DFT results

When AuBi4 [Ccce] is calculated with PBEsol, the volume is 29.1 Å³ per atom.
We ran PBE+D3(BJ) on WTi3S3Se5 [Pm] (on the lattice of WMo3S3Se5) and found that its theoretical band gap is 0.00 eV.
When Mg5ZnO6 [Cm] is calculated with LDA (remark: doubtful: it includes the strain energy of another functional's geometry), the formation energy is -2.83 eV per atom.
We ran PBE on Co2Pd2Si3Ge [Pm] and found that its volume is 13.8 Å³ per atom.
When InVTe4 [P-6m2] is calculated with PBE+D3(BJ), the density is 7.000 g/cm³, the mean distance to the nearest neighbour is 2.845 Å, the lattice constant a is 3.824 Å, the lattice constant c is 12.66 Å and the mean distance from the In site to its 6 nearest neighbours is 2.952 Å.
We ran PBEsol on TiSi3O8 [C2] and found that its electron effective mass is 4.75 electron masses.
When Ca3Ag3AsP2 [P-62m] (P-62m order with 44% unlike pairs) is calculated with r²SCAN, the energy relative to the P-62m order with 67% unlike pairs is 4.020 meV/atom.
We ran PBEsol on TaNbCN [P-6m2] and found that its density of states within about 0.2 eV of the Fermi level is 0.491 states/eV per atom.
When zinc-blende AlAs [F-43m] (+3% uniaxial strain along [001]) is calculated with GW (G0W0 from PBE), the theoretical smallest direct gap is 2.526 eV. Experimentally, unstrained AlAs (F-43m) has a smallest direct gap of 2.9 eV (300 K).
When fcc Pd is calculated with PBE+rVV10L, the elastic constant C44 is 69.92 GPa. In the lab, it shows a C44 of 71.7 GPa (single crystal, 300 K, adiabatic).
We ran HSE06@PBE on ordered AlSe0.75S0.25 [P-6m2] and found that its theoretical band gap is 1.87 eV.
We ran PBE on Pb2HfTiO6 [P4/mmm] (at 2.5 GPa) and found that its theoretical band gap is 1.70 eV.
We ran r²SCAN on hcp Rh (at 3 GPa) and found that its change in volume is -1.039 %.
When gamma-CuCl (-2% uniaxial strain along [001]) is calculated with PBEsol, the theoretical smallest direct gap is 0.532 eV. In experiments on unstrained CuCl (F-43m), the band gap is 3.4 eV.
We ran PBE+D3 on In3GaTe4 [P3m1] (-3% biaxial strain in the (0001) plane, other dimensions held) and found that its hole mass (harmonic mean over directions) is 0.133 m_e, its energy relative to the unstrained cell is 14.32 meV/atom and its mean in-plane stress, positive in tension is -2.324 GPa.
We ran SevenNet-0 (machine-learned potential) on the Sr-La-Cu compound SrLaCu10 [P6/mmm] and found that its lowest optical phonon at the zone centre (negative if imaginary) is 57.37 cm⁻¹.
When lead calcium copper selenide (PbCaCu2Se4) [P4/mmm] is calculated with PBE, the volume is 24.0 Å³ per atom.
We ran LDA on vanadium platinum silicide (VPtSi) [F-43m] and found that its magnetic moment is 0.31 μB per atom.
When indium gallium aluminum nitride (In3GaAlN5) [R3m] is calculated with PET-OMat-S (machine-learned potential), the shear modulus (Hill average) is 66.72 GPa, the Young's modulus (Hill average) is 172.1 GPa, the elastic constant C11 is 234.7 GPa, the elastic constant C12 is 85.66 GPa, the elastic constant C13 is 73.21 GPa and the elastic constant C33 is 295.1 GPa.
We ran PBE on bixbyite In2O3 [Ia-3] and found that its theoretical smallest direct gap is 0.934 eV. In experiments on it, the band gap is 2.8 eV (cubic, direct).
When the Mo-Cr compound Mo5Cr2 [Fmmm] is calculated with revPBE, the theoretical band gap is 0.00 eV.
When ZrSi2O6 [C222] is calculated with PBE, the electron effective mass is 0.64 electron masses.
We ran HSE06@PBE on hexagonal La2O3 [P-3m1] and found that its theoretical smallest direct gap is 5.895 eV. In experiments on La2O3 (C-form, Ia-3), the optical gap is 5.6 eV (film, onset of strong absorption, UV absorption edge).
When PbZrN2 [P3m1] (at 4.5 GPa) is calculated with PET-OMAD-S+D3(BJ) (machine-learned potential), the volume is 17.3 Å³ per atom.